Simulation summary

compound  symmetry  case  expt.  method  remark  computed band gap [eV]
Mo6Cr7(10-11) surface  R-3m  8.2 Å slab  -  HSE06  -  0.00
SrB2C2  P4/mbm  (100) surface, 10.8 Å film  -  HSE06  -  0.76
Ta2Nb4CN5(100) surface  C2/m  11.3 Å slab  -  LDA  -  0.00
TiMnCoGe  F-43m  (110) surface, 4.1 Å film  -  PBEsol+SOC  doubtful  0.00
Sr2AgAl(010) surface  P21/m  11.6 Å slab  -  HSE12s  -  0.00
TiTaCN(11-20) surface  R3m  4.6 Å slab  -  HSE06  -  0.00
lanthanum vanadate (LaVO4)  P4/nbm  -  LaVO4 (monoclinic monazite, P21/c): band gap 3.5 eV (powder)  HSE06  -  4.14
Nb3V3IrAu  R3  -  -  HSE06  -  0.00
NiAsO4(110) surface  I41md  13.2 Å slab  -  HSE06  -  1.27
Ba2AuCuAs2  P-6m2  (11-20) surface, 8.8 Å film  -  r2SCAN  -  0.72
WMo2O8  P-3m1  2D slab, 2-layer-thick film  -  rev-vdW-DF2  -  0.00
ZrCuAl(11-20) surface  P-6m2  4.2 Å slab  -  WC  -  0.00
V8Au  I4/mmm  (110) surface, 12.5 Å film  -  HISS  -  0.00
Ca2Ti2SnO8(110) surface  C2/m  10.5 Å slab  -  HSE06  -  4.86
InAl3As3P  Pm  -  -  HSE06  -  1.93
Sr4Pd8Bi3Sb  Fmm2  -  -  vdW-DF-C09  -  0.00
ZnCdSe2  Pmn21  -  ZnCdSe2 (alloy, F-43m): band gap 2.1 eV (experimental value quoted from Adachi's 2009 compilation)  WC  -  0.76
SrMg2Rh(11-20) surface  R3m  6.9 Å slab  -  HSE06  -  0.00
Zn5SSe2Te2(010) surface  Cm  6.1 Å slab  -  HSE06  -  2.79
ScHf2Zr3N6(010) surface  C2/m  4.8 Å slab  -  HISS  -  0.00
PuOI  P4/nmm  2D slab, 1L nanosheet  -  LDA  doubtful  0.00
Cs3K2AuAs2  -  (11-20) film, about 9 Å thick (on the ordered crystal's own axes), with Cu for the outermost Au  -  HSE06  -  0.54
PdAu6In2(001) surface  C2/m  8.0 Å slab  -  r²SCAN+SOC  -  0.00
Ba2RhH5  I4mm  -  -  r²SCANh  -  0.98
NiCuSn2  P-3m1  -  -  HSE06  -  0.00
MgScZnIn(110) surface  F-43m  12.0 Å slab  -  HSE06  -  0.00
Y2Se3  R-3c  (10-11) surface, 8.8 Å film  -  HSE06  -  2.81
HfNb2VN4  P3m1  -  -  r2SCAN  -  0.00
Co2Ag2Cu3  C2/m  (100) surface, 8.5 Å film  -  r2SCAN  -  0.00
Nb2Ir2In  P4/mbm  (100) surface, 7.7 Å film  -  BEEF-vdW  -  0.00
ZrTi6Ge4  R-3m  -  -  HSE12s  -  0.00
Pb2Sn4S3Se3  P2/m  (110) surface, 3.6 Å film  -  HSE06  -  1.07